DFT results

When GdNiO3 (Pnma) is measured, a = 5.49, b = 7.512, c = 5.26 Å (powder, 303 K, synchrotron X-ray diffraction, on the paper's own axes). Calculations on GdNiO3 [Pnma] with PBE+U yield a unit cell dimension a of 5.593 angstrom, a b-axis lattice constant of 7.599 angstrom and a lattice constant c of 5.302 angstrom.

Calculations on Cu2LiNaSe2 [No. 99] (-1.5% uniaxial strain along [001]) with DFT-PBEsol yield an average transverse strain of 0.372 %.

Calculations on AlB5N6 [No. 189] (-4.5% uniaxial strain along [1-100], other dimensions held) with PBE+D3(BJ) yield a mean distance to the closest neighbouring atom of 1.445 angstrom, a d_min(B–first shell) of 1.371 angstrom and a d_max from B to its first coordination shell of 1.500 angstrom.

With MACE-MPA-0 (machine-learned potential), we obtain for Co2Fe2N [No. 123] (-1.6% biaxial strain in the (001) plane) a ΔE vs. the undeformed cell of 5.372 meV atom⁻¹ and an average in-plane stress (σxx + σyy)/2 (tensile > 0) of -5.304 GPa.

With TPSS, we obtain for CN2NbW2 [No. 8] (Cm order with 56% unlike pairs) an average DOS within approximately ±0.4 eV of the Fermi level of 0.377 states/eV per atom.

Experiment gives GaP (F-43m) a volume of 20.24 Å³/atom (diffraction). Calculations on wurtzite GaP with GFN1-xTB (tight binding) yield a volume per atom of 22.5 Å³ per atom.

Calculations on InPS4 [No. 82] (+2% uniaxial strain along [100]) with DFT (LDA) yield an effective mass of electrons of 0.42 m₀.

With DFT-PBE, we obtain for Ge9Si [No. 160] a volume per atom of 23.7 Å³ per atom.

With optB88-vdW, we obtain for Hf2NaO6Sc [No. 121] (at 8 GPa) a direction-averaged hole mass mh (harmonic mean) of 1.250 m₀.

Calculations on Zr2MoRu3Si3 [Amm2] (+0.75% biaxial strain in the (001) plane) with DFT-r2SCAN yield a volume per atom of 15.3 Å³ per atom.

With vdW-DF, we obtain for a free-standing 2D crystal of PbSb2Te4 a theoretical band-gap energy of 0.88 eV.

With DFT-PBEsol, we obtain for AuCu2 [No. 227] (on the lattice of MgCu2) a mean distance to the closest neighbouring atom of 2.595 angstrom and a ⟨d⟩ from the Au site to its 16 NNs of 2.910 angstrom.

With DFT (LDA), we obtain for Pt3Sn2Zn3 [No. 25] (-1% uniaxial strain along [100]) an average DOS within approximately ±0.2 eV of the Fermi level of 0.324 states/eV per atom.

Calculations on CsI6RbSn2 [No. 123] with DFT-PBE yield a heat of formation of -1.03 eV atom⁻¹.

Calculations on CrMo2N4Ta [No. 156] (at 9 GPa) with DFT-r2SCAN (remark: doubtful) yield a volume per atom of 9.6 Å³ per atom.

Calculations on GeHfPd4 [No. 187] with PBE+rVV10L yield an average DOS within approximately ±0.2 eV of the Fermi level of 0.585 states/eV per atom.